Computed values

With PBE, we obtain for Mn2ZnAs2 (manganese zinc arsenide) (P-3m1) a spin moment of Mn of 3.29 μB. With rVV10, we obtain for Pd2Si (palladium silicide) (P-62m) a lattice constant a of 6.568 Å and a lattice constant c of 3.556 Å. In the lab, it shows a = 6.49, c = 3.45 Å (C22 type). With PBE+D3, we obtain for rocksalt SrS (Fm-3m) a static permittivity of 11.1. In experiments on it, the static permittivity is 9.4. With revPBE+D3, we obtain for Cr2N (chromium nitride) (P-31m) a volume of 9.4 Å³ per atom. Experiment gives it a volume of 9.97 Å³/atom (diffraction). Calculations on YAG (Y3Al5O12) with B3LYP yield a bulk modulus of 178 GPa. Experimentally, it has a bulk modulus of 178.2 GPa (ceramic). With vdW-DF2, we obtain for pyrite-type OsS2 (Pa-3) an energy of formation of -0.33 eV per atom. Experiment gives it a formation enthalpy of -145 kJ/mol (cubic, 298 K). Calculations on corundum-type V2O3 (R-3c) with optB86b-vdW yield a volume of 9.7 Å³ per atom. Measurements on it find a volume of 9.91 Å³/atom (diffraction). With r2SCAN-L, we obtain for the Ce-Rh compound CeRh3 (Pm-3m) a net moment of 0.00 μB per atom. With revPBE+D3, we obtain for TlGaTe2 (thallium gallium telluride) (I4/mcm) a lattice constant a of 8.319 Å and a lattice constant c of 6.789 Å. Experiment gives it a = 8.43, c = 6.858 Å (TlSe type, 298 K, X-ray powder diffraction). Calculations on zincblende ZnSe (F-43m) with PBE yield an energy of formation of -0.71 eV per atom. As measured, it has a formation enthalpy of -0.848 eV/atom (stilleite, 298 K). Calculations on cryolite (Na3AlF6) with LDA yield a static permittivity of 6.2. Measurements on Na3AlF6 (P21/c) find a static permittivity of 6 (bulk value). Calculations on KGaSnSe4 (potassium gallium tin selenide) (I222) (structure relaxed with r2SCAN+rVV10) with QSGW yield a calculated least direct gap of 3.88 eV. Experiment gives KGaSnSe4 (γ, cubic, Pa-3) a band gap of 2.1 eV. Calculations on Cu3Au-type Pd3Sn with HSE06, corrected for spin-orbit coupling yield an energy of formation of -0.64 eV per atom. With MS2, we obtain for UB4 (uranium boride) (P4/mbm) a lattice constant a of 6.979 Å and a lattice constant c of 3.939 Å. Experiment gives it a = 7.08, c = 3.98 Å (D1e). Calculations on α-CsCl (Pm-3m) with HSE06+D3 yield an electronic permittivity of 2.76. In the lab, it shows an electronic permittivity of 2.67. Calculations on Pb (Fm-3m) with SCAN yield a lattice constant a of 4.969 Å. In experiments on it, a = 4.94 Å. Calculations on cubic InAs (F-43m) with LDA yield a bulk modulus of 60 GPa. Measurements on it find a bulk modulus of 58 GPa (300 K). With PBE0, we obtain for the Gd-Rh compound GdRh (Pm-3m) a volume of 20.7 Å³ per atom. Experimentally, it has a volume of 20.27 Å³/atom (diffraction). Calculations on rocksalt CoO (Fm-3m) with r2SCAN+U (remark: without LO-TO splitting) yield a top optical phonon of 371 cm⁻¹. When it is measured, the highest zone-centre phonon is 363.1 cm⁻¹ (distorted rocksalt, antiferromagnetic, single crystal, 8 K, infrared reflectivity). With PBE+U, we obtain for DyVO4 (dysprosium vanadium oxide) (I41/amd) a lattice constant a of 7.193 Å and a lattice constant c of 6.317 Å. In experiments on it, a = 7.145, c = 6.31 Å (zircon type). Calculations on beta-BeI2 with rev-vdW-DF2 yield a volume of 32.6 Å³ per atom. When BeI2 (I41/acd) is measured, the volume is 33.01 Å³/atom (diffraction). Calculations on rock-salt NaF (Fm-3m) with RPBE yield an electronic permittivity of 1.82. Experimentally, it has an electronic permittivity of 1.7 (from n squared). Calculations on Ag8GeS6 (Pna21) with revTPSS (remark: it relaxed far from the starting structure) yield a lattice constant a of 15.131 Å, a lattice constant b of 7.359 Å and a lattice constant c of 10.408 Å. In the lab, it shows a = 15.147, b = 7.469, c = 10.584 Å (powder X-ray diffraction, on the paper's own axes). With rVV10, we obtain for shcherbinaite (V2O5) a lattice constant a of 3.568 Å, a lattice constant b of 11.764 Å and a lattice constant c of 4.295 Å. Experiment gives it a = 11.51, c = 4.37 Å (single crystal, on the paper's own axes). Calculations on paramelaconite (Cu4O3) with B3LYP yield a lattice constant a of 5.925 Å and a lattice constant c of 9.912 Å. Experiment gives Cu4O3 (I41/amd) a = 5.837, c = 9.932 Å (paramelaconite). With LAK, we obtain for pyrite-type NiSe2 (Pa-3) a volume of 19.9 Å³ per atom. Measurements on it find a volume of 17.65 Å³/atom (diffraction). Calculations on α-TeO2 (P41212) with revPBE+D3 yield a volume of 14.7 Å³ per atom. Measurements on TeO2 (P41212) find a volume of 14.66 Å³/atom (diffraction). With PBE, we obtain for AuBe5-type ZrNi5 (F-43m) a net moment of 0.10 μB per atom. With revPBE+D3, we obtain for BiVO2(SeO3)2 (P21/c) an energy of formation of -1.26 eV per atom. With AM05, we obtain for BiSeI (Pnma) (remark: it relaxed far from the starting structure) an energy of formation of -0.41 eV per atom. Measurements on it find a formation enthalpy of -103 kJ/mol (at 298 K, by electromotive force measurements). Calculations on Th3Si2 (P4/mbm) with revTPSS yield a net moment of 0.00 μB per atom. With HSE06, we obtain for Ba3Cr2O8 (barium chromium oxide) (R-3m) a calculated band gap of 2.19 eV.